Ag (R-3m) / optB88-vdW / atomic volume 18 Å^3/atom; vs observed: Ag (Fm-3m): volume = 17.05 Å³/atom (293 K, diffraction)
ZrSiC2 (P63mc) / optB86b-vdW / atomic volume 13 Å^3/atom
CsRbPtCl6 (cesium rubidium platinum chloride) (F-43m) / DFT (PBE) / atomic volume 31 Å^3/atom
CuAlSiO4 (I212121), at 3 GPa / MACE-MPA-0 (machine-learned potential) / atomic volume 11 Å^3/atom
Cd2MgSe3 (P3m1), +1.5% uniaxial strain along [1-100] / PET-OMAD-S (machine-learned potential) / atomic volume 28 Å^3/atom
Al4Sb3N (P-43m) / DFT (PBEsol) / atomic volume 23 Å^3/atom
TiCr3Al2C2 (titanium chromium aluminum carbide) (P3m1), +1% uniaxial strain along [11-20] / DFT (PBEsol) / atomic volume 11 Å^3/atom
CuAuO2 (copper gold oxide) (R-3m) / DFT (PBE) / atomic volume 15 Å^3/atom